[r2SCAN+rVV10] LaCo4Sn3Sb9 (P1): volume = 22.1 Å^3/atom
[r2SCAN meta-GGA] CoTiN2 (C2/m): volume = 9.0 Å^3/atom
[r2SCAN+rVV10] Mg3CdTe4 (P-43m): volume = 33.7 Å^3/atom
[r2SCANh] trigonal ZnTiN2 (P3m1, trigonal): volume = 10.5 Å^3/atom
[r2SCAN meta-GGA] Ga-I: volume = 19.2 Å^3/atom; vs lab value: volume = 19.59 Å³/atom (diffraction)
[r2SCAN meta-GGA] Mg3Zr4N7 (R3): volume = 11.5 Å^3/atom
[r2SCAN meta-GGA] tetragonal Cu2In9N8 (I-4m2, tetragonal): volume = 15.8 Å^3/atom
[r2SCAN+U] trigonal PbNi2F6 (P-31m, trigonal): volume = 14.2 Å^3/atom
[r2SCAN+rVV10] cubic Ba4HfAs4 (P-43n, cubic): volume = 35.0 Å^3/atom
[r2SCAN meta-GGA] orthorhombic ScSbO4 (Pnc2, orthorhombic): volume = 11.6 Å^3/atom
[r2SCAN+rVV10] monoclinic InSn4Sb7 (P2_1/m, monoclinic): volume = 29.0 Å^3/atom
[r2SCAN meta-GGA] rhombohedral Hf2C (R-3m, rhombohedral): volume = 16.3 Å^3/atom